{"compound": "2H-SiC", "space_group": "P63mc", "method": "PET-OMAD-S (machine-learned potential)", "mean atomic volume [A^3/atom]": 10, "measured": "volume = 10.34 Å³/atom (diffraction)"}